DFT results

Crystal & Space group & System & Functional & Remark & Result & experimental value \\
\hline
Al3PAs2 & P3m1 & +2.4% biaxial strain in the (0001) plane, other dimensions held & HSE & - & calculated lowest direct bandgap 2.636 eV & - \\
β-HgS & F-43m & - & vdW-DF3-opt2 & - & average volume per atom 26.3 Å^3/atom & volume 25.05 Å³/atom (diffraction) \\
Co$_{2}$Sn$_{3}$Pb & Fmm2 & - & GGA-PBEsol & doubtful: the cell and its end members may not have kept one structure & E$_{mix}$ (ref. CoSn$_{2}$ and CoPb$_{2}$, both I4/mcm) 17.92 meV per atom & - \\
V$_{2}$NbMoSi$_{4}$ & Pmm2 & - & LDA & - & calculated electronic band gap 0.00 eV & - \\
HfPtNiGa & P-6m2 & - & r²SCAN & - & intrinsic resistivity at 300 K 23.5 μΩ-cm & - \\
NaPbIrH$_{6}$ & P3m1 & - & mBJ & - & calculated electronic band gap 2.90 eV & - \\
WPt2Cu & Pmmm & - & HSE & - & wavenumber of the lowest-lying optical phonon at the Brillouin zone centre (negative if imaginary) 99.45 1/cm & - \\
Mg$_{2}$CdZnTe$_{4}$ & Cm & uniaxial strain ε = -0.75% along [010] & r²SCAN & - & average volume per atom 32.7 Å^3/atom & - \\
Zr$_{3}$GeO$_{8}$ & P$\bar{4}$3m & lattice fixed to that of Zr$_{3}$SnO$_{8}$ & G0W0+BSE & - & binding energy of the lowest Q = 0 exciton 0.796 eV; lowest bright exciton energy 4.760 eV; n(589 nm) with excitonic effects 2.254 & - \\
Al$_{4}$P$_{3}$As & P$\bar{4}$m2 & - & r²SCAN & - & wavenumber of the lowest-lying optical phonon at the Brillouin zone centre (negative if imaginary) 103.4 1/cm; κ$_{l}$,avg (300 K) 55.53 W/m·K; 300 K lattice thermal conductivity (LTC) transverse to the c axis 63.14 W/m·K; c-axis lattice thermal conductivity at 300 K 40.30 W/m·K; direction-averaged lattice contribution to the thermal conductivity at 300 K with every element isotopically pure 55.53 W/m·K & - \\
In$_{2}$Sc$_{3}$N$_{5}$ & R3m & - & r²SCAN & - & effective mass of electrons 0.26 m₀ & - \\
rhombohedral BaTiO$_{3}$ & - & external pressure of 4 GPa & GGA-PBEsol & - & volume strain ε$_{V}$ -2.808 % & - \\
Cd$_{2}$GeSiBi$_{4}$ & I$\bar{4}$ & - & r2SCAN+D3(BJ) & doubtful: it includes the strain energy of another functional's geometry & ΔE$_{f}$ 0.21 eV atom⁻¹ & - \\
NaAgF4 & I4/mcm & - & r²SCAN & - & ΔE$_{f}$ -1.89 eV atom⁻¹ & - \\
Si3CSn2 & Imm2 & +0.75% biaxial strain in the (100) plane & HSE & - & calculated electronic band gap 0.00 eV & - \\
CaZn$_{2}$P$_{2}$ & P$\bar{3}$m1 & (0001) in-plane biaxial strain of -1.5% & HSE06@PBE & - & calculated lowest direct bandgap 2.164 eV & - \\
MnBeZn2O4 & I-42m & - & GGA-PBEsol & - & calculated electronic band gap 0.00 eV & - \\
TaBS & R$\bar{3}$m & - & RPA@r2SCAN & - & ΔE$_{f}$ -1.05 eV atom⁻¹ & - \\
LuWN$_{3}$ & Ama2 & - & GGA-PBEsol & - & average volume per atom 14.0 Å^3/atom & - \\
BaZnOSe & P6$_{3}$mc & lattice fixed to that of BaZnOS & r²SCAN & - & wavenumber of the lowest-lying optical phonon at the Brillouin zone centre (negative if imaginary) 55.16 1/cm; one-third of the trace of the high-frequency dielectric tensor 5.013; directionally averaged long-wavelength refractive index 2.239; birefringence n$_{∥}$ − n$_{⊥}$ relative to the optic axis -0.238 & - \\
Sn$_{2}$Te & P6$_{3}$/mmc & - & rev-vdW-DF2 & - & DOS near E$_{F}$ (about ±0.2 eV) 0.492 states/eV per atom & - \\
SnSi$_{3}$ & Pmmn & (010) in-plane biaxial strain of -0.75% & HSE & - & calculated lowest direct bandgap 0.932 eV; total energy per atom referenced to zero strain 1.457 meV per atom; mean biaxial stress (tension positive) -1.344 GPa & - \\
ScCu4ZnAl2 & P4/mmm & - & r2SCAN+SOC & - & ΔE$_{f}$ -0.25 eV atom⁻¹ & - \\
In$_{4}$BSb$_{5}$ & Imm2 & - & GGA-PBEsol & - & DOS near E$_{F}$ (about ±0.2 eV) 0.064 states/eV per atom; G$_{H}$ 24.14 GPa; polycrystalline Young's modulus (Hill) 62.04 GPa; ν$_{VRH}$ 0.285; Vickers hardness (empirical model) 3.645 GPa; longitudinal sound speed in the polycrystalline material 3.702 km s⁻¹ & - \\